Computed values

With r2SCAN+rVV10, we obtain for cubic Ag₂BeBr₄ (Fd3̄m) a formation enthalpy of -0.7 eV/atom.
With r2SCAN, we obtain for orthorhombic ZrPdSb (Pnma) a formation enthalpy of -0.8 eV/atom.
With r2SCAN+rVV10, we obtain for hexagonal CaHgO₂ (P6₃/mmc) a formation enthalpy of -2.0 eV/atom.
Calculations on orthorhombic NaLaS₂ (Cmmm) with r2SCAN yield a formation enthalpy of -2.1 eV/atom.
With r2SCAN, we obtain for hexagonal LiBaPd (P6₃/mmc) a formation enthalpy of -0.4 eV/atom.
With r2SCAN, we obtain for orthorhombic BaHF (Pnma) a formation enthalpy of -2.4 eV/atom.
With r2SCAN, we obtain for rhombohedral PbCdF₆ (R3̄) a formation enthalpy of -2.2 eV/atom.
With r2SCAN, we obtain for cubic PrMg₃ (Fm3̄m) a formation enthalpy of -0.1 eV/atom. Experiment gives it a formation enthalpy of -46.7 kJ/mol.
With r2SCAN, we obtain for YbPtGa (Pnma) a formation enthalpy of -1.1 eV/atom.
With r2SCAN, we obtain for tetragonal V₅Ge₃ (I4/mcm) a formation enthalpy of -0.4 eV/atom. As measured, it has a formation enthalpy of -331.8 kJ/mol (tetragonal, 298 K).
With r2SCAN, we obtain for YCuSb (F-43m) a formation enthalpy of -0.7 eV/atom.
With r2SCAN, we obtain for Zr2Cu3Al10 (P4/mmm) a formation enthalpy of -0.3 eV/atom.
With r2SCAN+rVV10, we obtain for tetragonal Ba₃In₂O₅I₂ (I4/mmm) a formation enthalpy of -2.3 eV/atom.
Calculations on CsCl-type LaZn (Pm3̄m) with PBE yield a formation enthalpy of -0.3 eV/atom. As measured, LaZn (Pm-3m) has a formation enthalpy of -60 kJ/mol (give or take 0.053, at 298 K, by solution calorimetry in tin).
Calculations on tetragonal Sr₃SiO₅ (I4/mcm) with r2SCAN yield a formation enthalpy of -3.2 eV/atom.
Calculations on rhombohedral Ba₃Cu₂H₈ (R3̄m) with r2SCAN yield a formation enthalpy of -0.5 eV/atom.
Calculations on cubic Zr₂ReOs (Fm3̄m) with r2SCAN yield a formation enthalpy of -0.4 eV/atom.
With r2SCAN+rVV10, we obtain for monoclinic CsNa₂YCl₆ (Pc) a formation enthalpy of -2.4 eV/atom.
Calculations on tetragonal Na₃O(NO₂) (P4̄2₁m) with r2SCAN yield a formation enthalpy of -1.1 eV/atom.
With r2SCAN, we obtain for SrCa3O4 (Pm-3m) a formation enthalpy of -3.1 eV/atom.
Calculations on trigonal Ti₃C₂P₂ (P3̄m1) with r2SCAN yield a formation enthalpy of -0.8 eV/atom.
With r2SCAN+rVV10, we obtain for orthorhombic LaRhGe (Pmmn) a formation enthalpy of -1.0 eV/atom.
Calculations on KHf2N3 (P-3m1) with r2SCAN+rVV10 yield a formation enthalpy of -1.7 eV/atom.
Calculations on NaYCl4 (P2/c) with r2SCAN+rVV10 yield a formation enthalpy of -2.5 eV/atom.